monoclinic ZnMg2S3 [Cc] by HSE → theoretical direct band gap 4.12 eV
tetragonal SnAl2CdAs4 [I-42m] by HSE06+D3 → theoretical direct band gap 1.65 eV, theoretical electronic band gap Eg with SOC included 1.54 eV, mass density 4.97 g cm⁻³, energy above the convex hull of competing phases 14 meV atom⁻¹
orthorhombic La2CsI7 [Cmmm] by HSE → theoretical direct band gap 3.15 eV, theoretical electronic band gap Eg with SOC included 2.72 eV
monoclinic iron(III) niobate [P2/c] by HSE → theoretical direct band gap 3.63 eV, mass density 5.44 g cm⁻³, energy above the convex hull of competing phases 23 meV atom⁻¹; vs lab value: optical gap = 2.04 eV (monoclinic, powder, diffuse reflectance)
LiGeSbTe3 [P1] by r²SCANh → theoretical direct band gap 0.82 eV, theoretical electronic band gap Eg with SOC included 0.74 eV, mass density 5.50 g cm⁻³, energy above the convex hull of competing phases 34 meV atom⁻¹
hexagonal YAlO3 (yttrium orthoaluminate) [P63cm] by HSE → theoretical direct band gap 5.69 eV, theoretical electronic band gap Eg with SOC included 5.69 eV
neighborite (sodium magnesium fluoride) by HSE → theoretical direct band gap 9.41 eV
monoclinic Ir3K2O8 [C2/m] by r²SCAN → theoretical direct band gap 0.31 eV
Tl4SiS4 [Cc] by HSE → theoretical direct band gap 2.83 eV
YInTe2 [R-3m] by HSE → theoretical direct band gap 1.26 eV, theoretical electronic band gap Eg with SOC included 0.18 eV
low cristobalite (silica) by HSE → theoretical direct band gap 7.41 eV, mass density 2.20 g cm⁻³, energy above the convex hull of competing phases -374 meV atom⁻¹; vs lab value: density = 2.3 g/cm³ (low cristobalite, 296 K); SiO2 (P42/mnm): optical gap = 8.75 eV (single crystal, 290 K, optical absorption threshold)
monoclinic C6O2F4 (fluoranil) [P21/c] by HSE → theoretical direct band gap 2.76 eV
rhombohedral V7Ti4NiO28 [R3] by HSEsol → theoretical direct band gap 2.31 eV, mass density 2.83 g cm⁻³, energy above the convex hull of competing phases 106 meV atom⁻¹
rhombohedral Nb3WP6O24 [R3] by HSE → theoretical direct band gap 0.29 eV
trigonal Zn3CdO4 [P3m1] by HSE → theoretical direct band gap 1.75 eV, mass density 5.97 g cm⁻³, energy above the convex hull of competing phases 42 meV atom⁻¹; vs lab value: Zn3CdO4 (alloy, P63mc): band gap = 2.46 eV (film, near-band-edge luminescence)
spinel CdY2Se4 by HSE → theoretical direct band gap 1.48 eV, theoretical electronic band gap Eg with SOC included 1.33 eV